## PbPtF₆ (R3̄m)
PBE0@PBE results
calculated smallest direct gap: 5.007 eV

## Li₂TeO₃ (lithium tellurite) (C2/c), under biaxial strain of -2.4% in the (001) plane
HSE06@PBE results
calculated smallest direct gap: 4.712 eV

## LiMg₆InO₈ (P4/mmm)
HSE06@PBE results
calculated smallest direct gap: 4.317 eV

## HfZrO4 (P-4m2)
HSE06@PBE results
calculated smallest direct gap: 6.344 eV

## Mg2Zn4SSe5 (P3m1)
mBJ results
calculated smallest direct gap: 2.901 eV

## Ga5AlP6 (Cm), +2.25% shear strain between [001] and [010]
HSE06@PBE results
calculated smallest direct gap: 2.348 eV

## Dion–Jacobson layered perovskite rubidium calcium niobate
GGA-PBE results
calculated smallest direct gap: 2.106 eV

## HfSi₂O₆ (C2)
HSE results
calculated smallest direct gap: 6.962 eV

## Ag₅PS₄Cl₂ (Amm2)
LDA results
calculated smallest direct gap: 1.571 eV

## hexagonal boron nitride, under biaxial strain of -2.4% in the (0001) plane
PBE0@PBE results
calculated smallest direct gap: 5.766 eV
expt.: BN (hexagonal layered, P63/mmc): smallest direct gap = 6.36 eV (film, 300 K, photocurrent excitation spectroscopy)

## YAlO₃ (yttrium orthoaluminate) (R32), at 2 gigapascals
HSE results
calculated smallest direct gap: 6.069 eV

## NaGaSi₂O₆ (C2/c), +2.25% strain along [100], no Poisson relaxation
HSE06@PBE results
calculated smallest direct gap: 5.778 eV

## ordered CdSe₀.₅Te₀.₅ (P3m1)
HSE06@PBE results
calculated smallest direct gap: 0.862 eV

## germanium-III, under uniaxial strain of +1.2% in the [110] direction
GLLB-SC results
calculated smallest direct gap: 0.389 eV

## TiSiN₂O (Cc), (010) biaxial strain, ε∥ = +2.4%, ε⊥ = 0
B3LYP results
calculated smallest direct gap: 3.877 eV

## ordered Hf₀.₂₅Zr₀.₅Ti₀.₂₅O₂ (C222), under biaxial strain of -1% in the (001) plane
GW (G0W0 from PBE) results
calculated smallest direct gap: 4.766 eV